HfSiC₂ in P3m1, #156
functional: PBE
volume: 13.3 Å³/atom

KScSn2O6 in Pmm2
functional: PBE
volume: 14.1 Å³/atom

GaAl4Sb5 in Imm2
functional: r2SCAN
volume: 29.4 Å³/atom

Co₂Ni₃Cu₂ in R3m, #160
functional: PET-OMat-S (machine-learned potential)
volume: 11.0 Å³/atom

YScN₂ in P4/mmm, #123
functional: MACE-MPA-0 (machine-learned potential)
volume: 13.3 Å³/atom

hcp Cu in P63/mmc
functional: EAM (force field)
volume: 11.8 Å³/atom
experiment: Cu (Fm-3m): volume = 11.83 Å³/atom (diffraction)

Sr₂ZrTiO₆ in I4/m, #87
functional: r2SCAN+D3(BJ)-ATM
volume: 12.8 Å³/atom

Al₂SeS in P3m1, #156
functional: PBE+D3(BJ)
volume: 22.9 Å³/atom